Computed values

Task: estimate the GLLB-SC result for Al5InSb6 in #157 (+2.4% biaxial strain parallel to (10-10), zero out-of-plane strain).
Answer: electron effective mass 0.08 m0

Q: What does GGA-PBE give for Li2O6TaV in #148 (remark: without LO-TO splitting)?
A: The highest Γ-point phonon frequency is 855 cm^-1.

Q: What does LDA give for Mg2S3SeSn2 in #8?
A: The ΔEf is -1.00 eV/atom.

Q: What does r²SCAN give for α-CaF2 (uniaxial strain ∥ [110]: -1.5%) (remark: without LO-TO splitting)?
A: The highest Γ-point phonon frequency is 335 cm^-1.
Experimentally, unstrained CaF2 (fluorite, Fm-3m) has a highest zone-centre phonon of 323 cm⁻¹ (single crystal, 300 K, Raman spectroscopy).

Q: What does PBE+U give for Co2F2O4Se in #15?
A: The magnetic moment is 0.00 μ_B/atom.

Q: What does PET-MAD-S 1.6 (machine-learned potential) give for a free-standing 2D crystal of S2Zr (-1.5% uniaxial strain along the shortest lattice vector) (remark: without LO-TO splitting)?
A: The highest Γ-point phonon frequency is 343 cm^-1.

Task: estimate the HSE06 result for KBiO3 in Pm-3m (on the lattice of KNbO3).
Answer: calculated electronic band gap 0.00 eV
As measured, unstrained KBiO3 (phase not stated) has a band gap of 2.04 eV.

Task: estimate the GW (G0W0 from PBE) result for tetragonal O2Zr (uniaxial strain ∥ [110]: -0.75%).
Answer: calculated lowest direct bandgap 5.661 eV
Experiment gives O2Zr (tetragonal, P42/nmc) a smallest direct gap of 5.87 eV (film, nanostructure, 5 nm layers in Al2O3 nanolaminate, Al2O3 absorption subtracted, optical transmission and reflection).

Q: What does GGA-PBE give for CuNiZn2 in #47 (+2.4% biaxial strain parallel to (010), zero out-of-plane strain)?
A: The average distance from each atom to its closest neighbor is 2.589 Å, the minimum first-shell distance around Cu is 2.630 Å and the largest Cu–ligand distance in the first coordination shell is 2.782 Å.

Q: What does GGA-PBE give for BiHf2KS6 in #123?
A: The cell volume per atom is 24.5 Å3/atom.

Q: What does GGA-PBEsol give for Li2O6SbTa in #146?
A: The hole effective mass (harmonic mean over directions) is 2.132 m0.

Q: What does AM05 give for B2FeNi in #38 (uniaxial strain ∥ [010]: +2%)?
A: The magnetic moment is 0.23 μ_B/atom.

Q: What does PET-MAD-S 1.6+D3(BJ) (machine-learned potential) give for AlGaO3 in #148 (+1.6% biaxial strain parallel to (0001), zero out-of-plane strain) (remark: without LO-TO splitting)?
A: The highest Γ-point phonon frequency is 696 cm^-1.

Q: What does LDA give for Ga in R-3m?
A: The DOS within ~0.4 eV of EF is 0.275 states/eV per atom.

Q: What does GGA-PBE give for Ni4Pr2SmSn4 in #71?
A: The ΔEf is -0.52 eV/atom.

Task: estimate the GGA-PBE result for Ni3SSe2 in #156.
Answer: DOS within ~0.4 eV of EF 0.814 states/eV per atom

Task: estimate the r²SCAN result for cubic CaMoO3 (remark: without LO-TO splitting).
Answer: highest Γ-point phonon frequency 682 cm^-1

Task: estimate the GGA-PBEsol result for HfN4Sr2Ti in #12.
Answer: crystal density 7.160 g/cm3, average distance from each atom to its closest neighbor 2.266 Å, cell parameter a 11.76 Å, lattice constant b 3.252 Å, cell length c 5.624 Å and interaxial angle β in the conventional cell 99.17 degrees

Task: estimate the HSE06 result for FeSTe in #31.
Answer: calculated lowest direct bandgap 1.444 eV

Q: What does PET-MAD-S 1.6 (machine-learned potential) give for AlIn3P4 in #47?
A: The cell volume per atom is 20.4 Å3/atom.

Q: What does r²SCAN give for In4AlP5 in R3m?
A: The cell volume per atom is 24.6 Å3/atom.

Q: What does r²SCAN give for CrO3Y in #221 (in the unit cell of YTiO3)?
A: The maximum spin magnetic moment on a single atom is 2.700 μ_B.
When CrO3Y (Pnma) is measured, the ordered moment is 2.45 μB (for Cr, at 12 K, by neutron diffraction, on a powder).

Q: What does CHGNet 0.3.0 (machine-learned potential) give for CrSi in #198 (uniaxial strain ∥ [111]: +0.5%)?
A: The strain energy Es is 0.059 meV atom⁻¹ and the uniaxial stress (+ tensile, − compressive) is 0.359 GPa.

Q: What does PET-MAD-S 1.6 (machine-learned potential) give for Ge3N8Sn3 in #44?
A: The min. optical phonon freq. at Γ (imag. as negative) is 113.3 cm^-1.